When the (001) surface of KBaScWO6 (P4/nmm) is calculated with r2SCAN meta-GGA, the surface formation energy is 0.9 J/m².
When ordered Zr0.2Ti0.8N (I4/m) is calculated with DFT (PBEsol), the crystal density is 5.95 g/cm³, the formation energy ΔE_cp relative to the most competing phases is 47 meV atom⁻¹ and the electronic density of states at the Fermi level N(E_F) is 0.42 per eV per atom.
We ran r2SCAN meta-GGA on Hf5MoN6 (C2/m) and found that its volume per atom is 11 Å^3/atom.
When the (21-30) face of Ga1 N1 Zr2 (P6_3/mmc) is calculated with r2SCAN meta-GGA, the vacuum work function is 3.1 eV.
We ran r²SCAN+rVV10 on Cu at an interstitial site in Hf1 Mg2 Se8 Sn2 (C2/m) (remark: may include the filling of a band) and found that its binding energy of an extra copper atom to the host lattice is 0.33 eV.
We ran r²SCAN+rVV10 on chalcopyrite-ordered GaSb0.5As0.5 and found that its ionisation energy of a hydrogen-like donor is 2.4 meV, its effective Bohr radius of a hydrogenic donor is 197.1 Å and its static dielectric constant for point-charge screening is 15.1.
We ran r²SCAN+rVV10 on LiCr4Mo(CO)20(C2HNF2)3(CN)F2 (P1) and found that its crystal density is 2.14 g/cm³, its formation energy ΔE_cp relative to the most competing phases is 551 meV atom⁻¹ and its crystal binding energy relative to isolated atoms is 5.46 eV per atom.
When Cs2 Cu1 Li1 Te2 (Ibam) is calculated with r²SCAN+rVV10, the modulus of rigidity is 10 GPa and the Young's modulus is 27 GPa.
We ran r²SCAN+U on Fe6Sb6O17 (P-4) and found that its modulus of rigidity is 21 GPa and its Young's modulus is 57 GPa.
We ran r2SCAN meta-GGA on Cu3Au-type HfRh3 and found that its magnetic moment is 0.0 Bohr magnetons per atom.
We ran RPBE on Ga1 Ni3 Zr2 (P6_3/mmc) (remark: −1.82 eV on another face) and found that its RPBE-calculated nitrogen adsorption energy ΔE_N* is -1.12 eV.
We ran r²SCANh on As2 Mg1 Sn1 (P-4m2) and found that its magnetic moment is 0.0 Bohr magnetons per atom.
When Cu2Bi3I2 (R-3m) is calculated with r²SCAN+rVV10, the bulk modulus B_0 is 31 GPa.
When C2 Nb3 S2 (P-3m1) is calculated with r2SCAN meta-GGA, the formation energy from the elements is -0.9 eV per atom.
We ran HSE06 hybrid DFT on Tl3In3WO12 (R3) and found that its computed E_g is 2.3 eV.
We ran r2SCAN meta-GGA on the (110) surface of BaCuGe (C2/m) and found that its vacuum work function is 2.4 eV.
When Gd3 O12 Y5 (P1) is calculated with r2SCAN meta-GGA, the modulus of rigidity is 63 GPa and the Young's modulus is 165 GPa.
We ran r2SCAN meta-GGA on the (110) face of Al1 Li8 (I4/mmm) and found that its vacuum work function is 3.1 eV.
We ran r²SCAN, against HSE06's band edges on a Rb-on-Sr substitution in tetragonal SrTiO3 and found that its donor level below the CBM is 3.20 eV, its dopant acceptor ionisation energy from the valence-band edge is 0.24 eV and its deepest defect level measured from the nearest band edge is 0.24 eV.
We ran r2SCAN meta-GGA on the (112) face of Ho2 Pt1 (Pnma) and found that its surface formation energy is 1.2 J/m².
When W3Al (P4/mmm) is calculated with r2SCAN meta-GGA, the bulk modulus B_0 is 260 GPa.
When scheelite HfGeO4 (ion: H, by: interstitial, directions: 3) is calculated with HSE06 (on a learned potential's structures, which DFT didn't relax again where its forces were small, with any size correction from that potential's own relaxations, and in HSE06's lattice), the E_m (H_i, 3D, HSE06) is 0.56 eV.
We ran r²SCAN+U on Cu4 K2 O17 S4 (P-42_1c) and found that its volume per atom is 16 Å^3/atom.
We ran r2SCAN meta-GGA on Ga8 H1 Ni8 (P4/mmm) (no spin) and found that its crystal density is 8.77 g/cm³, its crystal binding energy relative to isolated atoms is 3.92 eV per atom and its electronic density of states at the Fermi level N(E_F) is 0.363 per eV per atom.
When Mg19 Os1 S20 (R-3m) is calculated with HSE06 hybrid DFT, the computed min. direct gap is 1.86 eV and the computed band gap in the presence of spin-orbit coupling is 1.62 eV.
We ran PBEsol ΔSCF, scaled to measurement on B3 Ca4 Li1 N6 (Im-3m) and found that its est. first 4f-to-5d transition energy of Ce(III) in absorption is 2.65 eV.
We ran r2SCAN meta-GGA on Ga10 H1 Mg4 N20 Sn5 Zn1 (P1) (no spin) and found that its formation energy from the elements is -0.5 eV per atom.
When the (0001) face of Bi2 Se1 (P-3m1) is calculated with DFT (PBEsol), the vacuum work function is 5.0 eV.
When Al4 C4 Si1 (P6_3mc) is calculated with r2SCAN meta-GGA, the magnetic moment is 0.0 Bohr magnetons per atom.
When the (001) surface of Zr3InN (Cmcm) is calculated with r2SCAN meta-GGA, the surface formation energy is 1.8 J/m².
When a Li-on-Be substitution in B1 Be4 P1 S4 (R3m) is calculated with the study of a defect in HSE06 (with r²SCAN's lattice and size correction), the defect acceptor ionization energy E_A − E_V calculated with HSE06 is 0.32 eV and the ionisation energy of the defect's deepest level with respect to the nearer band edge (HSE06) is 0.32 eV.
We ran r2SCAN meta-GGA on WPd3 (P63/mmc) and found that its volume per atom is 15 Å^3/atom.